DFT results

cubic double perovskite Sr2AlTaO6
functional: r2SCAN
bulk modulus: 188 GPa

Na6Sr4TaSbO12 (F222)
functional: r2SCAN
bulk modulus: 86 GPa

Sc2GeSe4 (Fd-3m)
functional: r²SCAN+rVV10
bulk modulus: 57 GPa

cubic SrTiO3 (Pm-3m)
functional: r²SCAN+U+rVV10
bulk modulus: 193 GPa
experiment: bulk modulus 176 GPa (298 K, isothermal)

Lu3TiO6 (R-3, rhombohedral)
functional: r²SCAN+U
bulk modulus: 170 GPa

GaZrTaO6 (P321, trigonal)
functional: r2SCAN
bulk modulus: 221 GPa

Tl4Sn5S12 (P-1, triclinic)
functional: r²SCAN+rVV10
bulk modulus: 32 GPa

ScMgPt2 (Fm-3m)
functional: r2SCAN
bulk modulus: 140 GPa

BiScS3 (Pnma, orthorhombic)
functional: r²SCAN+rVV10
bulk modulus: 75 GPa

La2WO6 (P-62c)
functional: r²SCAN+U
bulk modulus: 131 GPa

Sc3Ta2S10 (P-1, triclinic)
functional: r²SCAN+D4
bulk modulus: 36 GPa

Li2O (P-31m, trigonal)
functional: r2SCAN
bulk modulus: 63 GPa
experiment: Li2O (Fm-3m): bulk modulus 82 GPa (300 K, from elastic constants by inelastic neutron scattering)

Ge2As2Te5 (P-3m1, trigonal)
functional: r²SCAN+D4
bulk modulus: 37 GPa

WNi3P12 (R-3)
functional: r2SCAN
bulk modulus: 129 GPa

Ba2Nb7O6N4 (I4/mmm, tetragonal)
functional: r2SCAN
bulk modulus: 183 GPa

LiTbP4O12 (C2/c, monoclinic)
functional: r2SCAN
bulk modulus: 61 GPa

WRu7 (P-6m2, hexagonal)
functional: r2SCAN
bulk modulus: 336 GPa

Ta7Si5As6S (P-4m2)
functional: LDA
bulk modulus: 185 GPa

Ba4Zr4Al14Te (P-3m1, trigonal)
functional: r2SCAN
bulk modulus: 29 GPa

TiPt5Si (Cm)
functional: r2SCAN
bulk modulus: 208 GPa

Mn3Si2O(PO4)6 (P-31c, trigonal)
functional: r²SCAN+U
bulk modulus: 73 GPa

Zr2TiGeO8 (I-42m, tetragonal)
functional: r2SCAN
bulk modulus: 235 GPa

Co3Ni (Pm-3m, cubic)
functional: r2SCAN
bulk modulus: 214 GPa

ThAgPO (C2/m, monoclinic)
functional: r2SCAN
bulk modulus: 116 GPa